DFT results

formula; symmetry; case; theory; remark; result; observed
orthorhombic GaInPSb; Pmm2, #25; -; GGA-PBEsol; -; V/N 26.8 Å3/atom; -
Ga3AlPSb3; Cm; -; GGA-PBEsol; doubtful: it includes the strain energy of another functional's geometry; enthalpy of formation -0.16 eV/atom; -
BaAl2HfO6; R3; on the lattice of BaFe2HfO6; GGA-PBE; -; calculated smallest direct gap 3.674 eV; -
hexagonal cadmium telluride; -; -; Stillinger-Weber (force field); -; V/N 34.0 Å3/atom; CdTe (F-43m): volume 34.01 Å³/atom (diffraction)
PbSc2B2O7; R32; -; GGA-PBE; doubtful; mh* (harmonic average over directions) 7.349 m_0; -
rhombohedral lithium zirconium molybdenum oxide (Li2ZrMoO6); R-3, #148; -; SevenNet-l3i5 (machine-learned potential); -; V/N 11.3 Å3/atom; -
FeSbO4; F222; -; r²SCAN+rVV10; -; maximum local spin moment 3.840 Bohr magnetons; -
β-quartz silica; -; uniaxial strain ε = +0.5% along [0001]; r²SCAN; doubtful; mh* (harmonic average over directions) 2.687 m_0; -
IrNiGeSi; Pmc21; -; DFT-LDA; -; V/N 13.5 Å3/atom; -
monoclinic Sn2SiGe3N8; Cm, #8; -; PET-OMAD-S (machine-learned potential); -; "Hill shear modulus 140.8 GPa; Young's modulus (Voigt–Reuss–Hill average) 345.4 GPa; Poisson's ratio from the Hill-averaged bulk and shear moduli 0.226; HV (empirical estimate) 21.26 GPa; polycrystalline P-wave velocity 7.782 km s⁻¹; polycrystalline transverse sound velocity 4.628 km s⁻¹"; -
cinnabar-type mercury telluride; -; at p = 0.5 GPa; r²SCAN; -; lowest zone-center optical phonon frequency (negative if imaginary) 20.71 cm⁻¹; -
tetragonal barium indium niobate; P4/mmm, #123; -; revPBE; doubtful: it includes the strain energy of another functional's geometry; enthalpy of formation -2.48 eV/atom; -
tetragonal Ti-Co-Ni-Cu compound Ti4CoNiCu2; P4mm, #99; (110) biaxial strain, ε = +3.6%; r²SCAN; -; magnetic moment per atom 0.17 μ_B/atom; -
Rb6ClBr5; C2/m; +1% biaxial strain in the (100) plane; GGA-PBEsol; -; V/N 33.6 Å3/atom; -
In2Al2As3Sb; Pm; -; r²SCAN; -; calculated smallest direct gap 0.841 eV; -
tetragonal hafnium zirconium titanium oxide (Hf2ZrTiO8); I-42m, #121; uniaxial strain ε = -2% along [110]; r²SCAN; -; mean strain normal to the load axis 1.031 %; -
K4Cl3Br; Pmmm; +2.4% biaxial strain in the (010) plane; GGA-PBE; -; CBM effective mass 0.37 m_0; -
trigonal Hf2S3Se; P3m1, #156; sheared by +3.38% between the [0001] and [11-20] axes; PBE+D3(BJ); -; "mh* (harmonic average over directions) 0.304 m_0; strain-induced change in total energy 0.678 meV atom⁻¹; shear stress τ 0.269 GPa"; -
trigonal gallium aluminum arsenide (GaAlAs2); P3m1, #156; at p = 1.5 GPa; GGA-PBE; -; V/N 23.1 Å3/atom; -
Hf2Nb; P-3m1; -; GGA-PBEsol; -; DOS within ~0.2 eV of EF 0.973 states/eV per atom; -
4H-silicon carbide; -; sheared by +1.2% between the [11-20] and [1-100] axes; DFT-LDA; -; "strain-induced change in total energy 0.895 meV atom⁻¹; shear stress τ 2.362 GPa"; -
orthorhombic B2NP; Amm2, #38; -; rVV10; -; V/N 12.8 Å3/atom; -
orthorhombic manganese cobalt boride (MnCoB2); Pmn2_1, #31; -; revPBE; -; "DOS within ~0.2 eV of EF 0.495 states/eV per atom; spin polarization around the Fermi energy -46.84 %; maximum local spin moment 1.773 Bohr magnetons"; -
monoclinic tantalum niobium nitride (TaNb5N6); C2/m, #12; -; MACE-MPA-0 (machine-learned potential); -; lowest zone-center optical phonon frequency (negative if imaginary) 101.1 cm⁻¹; -
orthorhombic In2Al2PBi3; Pmm2, #25; sheared by +1.5% between the [001] and [100] axes; GGA-PBEsol; -; calculated bandgap 0.00 eV; -
orthorhombic tantalum niobium carbide (Ta3NbC4); Pmmm, #47; uniaxial strain ε = +1.5% along [001]; GGA-PBEsol; doubtful: the k-mesh, or the interpolation on it, may be too coarse; DOS within ~0.2 eV of EF 0.318 states/eV per atom; -
rhombohedral magnesium cadmium zinc oxide (Mg2CdZn5O8); R3m, #160; -; SevenNet-0 (machine-learned potential); -; enthalpy of formation -1.69 eV/atom; -
tetragonal tungsten molybdenum oxide (W3MoO12); I4mm, #107; -; GGA-PBE; -; calculated smallest direct gap 0.451 eV; -
Ti2PtPdSi2; Pmn21; -1.2% uniaxial strain along [001]; r²SCAN; -; "strain-induced change in total energy 1.969 meV atom⁻¹; uniaxial stress (+ tensile, − compressive) -3.489 GPa"; -
trigonal AgAuBrI; P3m1, #156; -; PBE+D3(BJ); -; "lattice parameter a 4.306 Å; c 21.25 Å; volumetric mass density 7.469 g/cm^3; average distance from each atom to its closest neighbor 2.806 Å"; -
rhombohedral BiSbSe2Te; R3m, #160; -; SevenNet-l3i5+D3(BJ) (machine-learned potential); -; enthalpy of formation -0.27 eV/atom; -
WNbS2Se2; -; 2D sheet; GGA-PBE; doubtful; work function φ 5.36 eV; -